Simulation summary

At the GFN1-xTB (tight binding) level, zinc-blende Sn0.5Ge0.5 shows a compression modulus of 65 GPa.
According to GFN1-xTB (tight binding), Si4Ge3C (space group P-43m) has a compression modulus of 100 GPa.
At the MACE-MPA-0 (machine-learned potential) level, Bi2FeInO6 (space group R3) shows a compression modulus of 95 GPa.
According to GGA-PBE, ordered CuIn0.5Al0.5O2 (space group P-3m1) has a compression modulus of 138 GPa.
According to GGA-PBE, KSrI3 (space group P4/mbm) has a compression modulus of 14 GPa.
According to GGA-PBE, Ga2AlP2Sb (space group P3m1) (lattice parameters set to Ga2AlAs2Sb values) has a compression modulus of 43 GPa.
According to MACE-MPA-0 (machine-learned potential), NiBi2SnO6 (space group R3) has a compression modulus of 103 GPa.
At the MACE-MPA-0 (machine-learned potential) level, BaHfAl4 (space group F-43m) shows a compression modulus of 75 GPa.
At the MACE-MPA-0 (machine-learned potential) level, ZrCu2Hg (space group Fm-3m) shows a compression modulus of 120 GPa.
At the SevenNet-0 (machine-learned potential) level, monoclinic NaOH shows a compression modulus of 21 GPa.
According to PET-MAD-S 1.6 (machine-learned potential), Mg10Al3Cd (space group Cm) has a compression modulus of 45 GPa.
At the MACE-MPA-0 (machine-learned potential) level, Na2LaNdO4 (space group I-4m2) shows a compression modulus of 87 GPa.
According to PET-OMat-S (machine-learned potential), IrPt3Al4 (space group Pm) has a compression modulus of 138 GPa.
At the revPBE level, fcc Rh shows a compression modulus of 244 GPa. As measured, Rh (Fm-3m) has a bulk modulus of 264 GPa (fcc, ultrasound).
At the SevenNet-l3i5 (machine-learned potential) level, Ba4Mg2P3Cl3 (space group C2/m) shows a compression modulus of 27 GPa.
According to PET-OMAD-S (machine-learned potential), MgHg2S3 (space group Pmn21) has a compression modulus of 57 GPa.